{"formula": "Hf2WN3", "sg": "Immm", "xc": "PBEsol", "wavenumber of the lowest-lying optical phonon at the Brillouin zone centre (negative if imaginary) [cm⁻¹]": -77.98}
{"formula": "Cs3PO2S2", "sg": "Imm2", "xc": "r²SCAN", "wavenumber of the lowest-lying optical phonon at the Brillouin zone centre (negative if imaginary) [cm⁻¹]": -44.11, "mean clamped-ion dielectric constant": 2.928, "directionally averaged long-wavelength refractive index": 1.711}
{"formula": "BaScMg", "sg": "Imma", "xc": "PBEsol", "wavenumber of the lowest-lying optical phonon at the Brillouin zone centre (negative if imaginary) [cm⁻¹]": 60.44, "λ": 0.739, "electron mean free path λ (300 K) [nm]": 1.552}
{"formula": "CdCu2SiSe4", "sg": "I-42m", "xc": "PBEsol", "wavenumber of the lowest-lying optical phonon at the Brillouin zone centre (negative if imaginary) [cm⁻¹]": 43.56}
{"formula": "Ti3Pt", "sg": "Pm-3n", "xc": "rVV10", "wavenumber of the lowest-lying optical phonon at the Brillouin zone centre (negative if imaginary) [cm⁻¹]": 110.3}
{"formula": "calcium hexafluorozirconate (CaZrF6)", "sg": "R-3", "xc": "r²SCAN", "wavenumber of the lowest-lying optical phonon at the Brillouin zone centre (negative if imaginary) [cm⁻¹]": 19.80, "mean clamped-ion dielectric constant": 1.899, "directionally averaged long-wavelength refractive index": 1.378, "refractive index difference n_e − n_o": 0.000}
{"formula": "La3Bi2Se", "sg": "Immm", "case": "on the lattice of La3Bi2Te", "xc": "PET-OMAD-S (machine-learned potential)", "wavenumber of the lowest-lying optical phonon at the Brillouin zone centre (negative if imaginary) [cm⁻¹]": 44.56}
{"formula": "2H-tin disulfide", "case": "at 1.5 GPa", "xc": "r2SCAN+D3(BJ)", "wavenumber of the lowest-lying optical phonon at the Brillouin zone centre (negative if imaginary) [cm⁻¹]": 214.2, "lattice thermal conductivity (κ_xx + κ_yy + κ_zz)/3 at room temperature [W m⁻¹ K⁻¹]": 12.62, "κ_lat ⊥ c at room temperature [W m⁻¹ K⁻¹]": 16.95, "orientation-averaged phonon thermal conductivity at room temperature for isotopically pure material [W m⁻¹ K⁻¹]": 12.96, "experiment": "SnS2 (P-3m1): thermal conductivity = 3.45 W/(m K) (nanostructure, 16 nm, in the basal plane, 295 K, microfabricated thermoelectric measurement platform)"}
{"formula": "TiRuCN", "sg": "R-3m", "xc": "PBEsol", "wavenumber of the lowest-lying optical phonon at the Brillouin zone centre (negative if imaginary) [cm⁻¹]": -307.0}
{"formula": "Cd6S2Te3Se", "sg": "Cm", "xc": "PBEsol", "wavenumber of the lowest-lying optical phonon at the Brillouin zone centre (negative if imaginary) [cm⁻¹]": 23.94}
{"formula": "ScAu2Sn", "sg": "I4/mmm", "xc": "PET-OMAD-S (machine-learned potential)", "remark": "doubtful", "wavenumber of the lowest-lying optical phonon at the Brillouin zone centre (negative if imaginary) [cm⁻¹]": 77.91}
{"formula": "RuWCN", "sg": "I41md", "xc": "HSE06", "wavenumber of the lowest-lying optical phonon at the Brillouin zone centre (negative if imaginary) [cm⁻¹]": -291.5}
{"formula": "TiV2CN2", "sg": "P-3m1", "xc": "PET-OMAD-S (machine-learned potential)", "wavenumber of the lowest-lying optical phonon at the Brillouin zone centre (negative if imaginary) [cm⁻¹]": 144.8}
{"formula": "Ru5IrNi3", "sg": "P31m", "xc": "r²SCAN", "wavenumber of the lowest-lying optical phonon at the Brillouin zone centre (negative if imaginary) [cm⁻¹]": 110.8}
{"formula": "TaNb3PN3", "sg": "Cm", "xc": "PET-OMAD-S (machine-learned potential)", "wavenumber of the lowest-lying optical phonon at the Brillouin zone centre (negative if imaginary) [cm⁻¹]": 147.9}
{"formula": "monoclinic barium bismuthate", "sg": "C2/m", "case": "+2% equibiaxial strain in (001), other strain components zero", "xc": "SevenNet-l3i5 (machine-learned potential)", "wavenumber of the lowest-lying optical phonon at the Brillouin zone centre (negative if imaginary) [cm⁻¹]": 31.83}
{"formula": "CdLaYAl", "sg": "F-43m", "case": "in the MgLaYAl lattice", "xc": "r²SCAN", "wavenumber of the lowest-lying optical phonon at the Brillouin zone centre (negative if imaginary) [cm⁻¹]": 101.0}
{"formula": "LaGaOTe2", "sg": "Pca21", "xc": "SevenNet-l3i5 (machine-learned potential)", "wavenumber of the lowest-lying optical phonon at the Brillouin zone centre (negative if imaginary) [cm⁻¹]": 27.17}
{"formula": "ThOsH6", "sg": "R-3m", "xc": "HSE06", "wavenumber of the lowest-lying optical phonon at the Brillouin zone centre (negative if imaginary) [cm⁻¹]": 61.64}
{"formula": "Cu2Bi2O2SSe", "sg": "P4mm", "xc": "r2SCAN+rVV10", "remark": "doubtful", "wavenumber of the lowest-lying optical phonon at the Brillouin zone centre (negative if imaginary) [cm⁻¹]": 48.68}
{"formula": "diyttrium carbide electride", "case": "+1.6% biaxial strain parallel to (0001)", "xc": "r²SCAN", "wavenumber of the lowest-lying optical phonon at the Brillouin zone centre (negative if imaginary) [cm⁻¹]": 125.2}
{"formula": "Mg2ZnSeTe2", "sg": "I-4m2", "xc": "PBEsol", "wavenumber of the lowest-lying optical phonon at the Brillouin zone centre (negative if imaginary) [cm⁻¹]": 48.79, "mean clamped-ion dielectric constant": 6.373, "directionally averaged long-wavelength refractive index": 2.524}
{"formula": "Ta2Nb2AsN3", "sg": "Pmm2", "xc": "PET-OMat-S (machine-learned potential)", "wavenumber of the lowest-lying optical phonon at the Brillouin zone centre (negative if imaginary) [cm⁻¹]": 90.89}
{"formula": "Ta2NiAu", "sg": "P4mm", "xc": "SevenNet-0 (machine-learned potential)", "remark": "doubtful: it relaxed to a cell whose proportions differ from the given one's by over 8%", "wavenumber of the lowest-lying optical phonon at the Brillouin zone centre (negative if imaginary) [cm⁻¹]": 70.83}